When Ta5Mo in C2/m is calculated with WC, the density of states N(E) averaged over approximately EF ± 0.2 eV is 1.057 states/eV per atom.
We ran HSE06 on HgBe3Se3Te in P3m1 and found that its density of states N(E) averaged over approximately EF ± 0.2 eV is 0.243 states/eV per atom.
We ran HSE06 on PdPt2Bi2 in R-3m (-1% biaxial strain in the (0001) plane) and found that its density of states N(E) averaged over approximately EF ± 0.2 eV is 0.336 states/eV per atom, its E_strained − E_unstrained is 2.139 meV per atom and its average in-plane normal stress (+ tensile, − compressive) is -1.713 GPa.
When MoGe2C3 in P3m1 is calculated with r²SCAN, the density of states N(E) averaged over approximately EF ± 0.2 eV is 0.198 states/eV per atom.
We ran r2SCAN+rVV10 on BaMnGe in P4/nmm (-1% isotropic strain within the (100) plane) and found that its density of states N(E) averaged over approximately EF ± 0.2 eV is 0.566 states/eV per atom, its electron spin polarization in an energy window around EF is 0.26 %, its maximum local spin moment is 4.107 Bohr magnetons, its E_strained − E_unstrained is 1.044 meV per atom and its average in-plane normal stress (+ tensile, − compressive) is -0.560 GPa. Experiment gives unstrained BaMnGe (P4/nmm) an ordered moment of 3.7 μB (powder, for Mn, neutron diffraction).
We ran PBEsol on TiCoGe in P-62m (+1.2% isotropic strain within the (0001) plane) (remark: doubtful: the average over energy may be far from the value at the Fermi level itself, and can even change the other way) and found that its density of states N(E) averaged over approximately EF ± 0.2 eV is 0.826 states/eV per atom.
We ran MS-PBEl on ZrTi3N4 in Pmmm and found that its density of states N(E) averaged over approximately EF ± 0.2 eV is 0.385 states/eV per atom.
When RuZnGa2 in P4/mmm is calculated with PBEsol, the density of states N(E) averaged over approximately EF ± 0.2 eV is 0.511 states/eV per atom, the average vF is 4.823 10⁵ m/s, the C11 is 187.2 GPa, the C12 is 107.4 GPa, the C13 is 160.0 GPa and the C33 is 152.0 GPa.
We ran HSE06 on SrZn3Si in I4mm (remark: doubtful) and found that its density of states N(E) averaged over approximately EF ± 0.2 eV is 0.249 states/eV per atom.
We ran MS-PBEl on Mg2AgAl in P63/mmc and found that its density of states N(E) averaged over approximately EF ± 0.2 eV is 0.263 states/eV per atom.
When gamma′-Ni4N ((001) in-plane biaxial strain of -2.4%, no out-of-plane cell relaxation) is calculated with r²SCAN, the density of states N(E) averaged over approximately EF ± 0.2 eV is 1.331 states/eV per atom, the electron spin polarization in an energy window around EF is -59.40 %, the maximum local spin moment is 0.760 Bohr magnetons, the E_strained − E_unstrained is 20.82 meV per atom and the average in-plane normal stress (+ tensile, − compressive) is -14.93 GPa.
We ran PBEsol on Ta2InC in R3m and found that its density of states N(E) averaged over approximately EF ± 0.2 eV is 0.387 states/eV per atom and its average vF is 4.996 10⁵ m/s.
We ran r²SCAN on In3S2 in R-3m and found that its density of states N(E) averaged over approximately EF ± 0.2 eV is 0.158 states/eV per atom.
We ran r2SCAN-L on AgTi4 in I4/mmm and found that its density of states N(E) averaged over approximately EF ± 0.2 eV is 1.299 states/eV per atom.
We ran HSE12s on La2Ag2O5 in C2/m (at a pressure of 8 GPa) and found that its density of states N(E) averaged over approximately EF ± 0.2 eV is 0.191 states/eV per atom.
We ran r²SCAN on Y3SbTe2 in Immm and found that its density of states N(E) averaged over approximately EF ± 0.2 eV is 0.468 states/eV per atom.
We ran HSE06 on ordered Ga0.5Al1.5NAs in P3m1 and found that its density of states N(E) averaged over approximately EF ± 0.2 eV is 0.058 states/eV per atom.
When Ag2RhCu in P4mm (constrained to the Ir2RhCu lattice) is calculated with WC, the density of states N(E) averaged over approximately EF ± 0.2 eV is 0.929 states/eV per atom and the average vF is 3.260 10⁵ m/s.
We ran HSE06 on TiWCu2Ge4 in P4mm and found that its density of states N(E) averaged over approximately EF ± 0.2 eV is 0.216 states/eV per atom.
We ran mBEEF on L12 TaCo3 in Pm-3m (+2.4% biaxial strain in the (111) plane) and found that its density of states N(E) averaged over approximately EF ± 0.2 eV is 0.656 states/eV per atom, its average vF is 2.978 10⁵ m/s, its E_strained − E_unstrained is 21.39 meV per atom and its average in-plane normal stress (+ tensile, − compressive) is 12.43 GPa.
When Y2ZnFe3 in R-3m is calculated with r²SCAN, the density of states N(E) averaged over approximately EF ± 0.2 eV is 1.145 states/eV per atom, the electron spin polarization in an energy window around EF is -53.67 % and the maximum local spin moment is 2.609 Bohr magnetons.
We ran WC on ScTiCo4Al2 in P4/mmm and found that its density of states N(E) averaged over approximately EF ± 0.2 eV is 0.704 states/eV per atom, its electron spin polarization in an energy window around EF is 23.02 % and its maximum local spin moment is 0.136 Bohr magnetons.
When ZrNbAs in I4/mmm (+0.8% isotropic strain within the (001) plane) is calculated with PBEsol, the density of states N(E) averaged over approximately EF ± 0.2 eV is 0.534 states/eV per atom, the E_strained − E_unstrained is 2.066 meV per atom and the average in-plane normal stress (+ tensile, − compressive) is 2.419 GPa.
When rock-salt InSe in Fm-3m is calculated with r2SCAN-L, the density of states N(E) averaged over approximately EF ± 0.2 eV is 0.523 states/eV per atom and the average vF is 7.797 10⁵ m/s.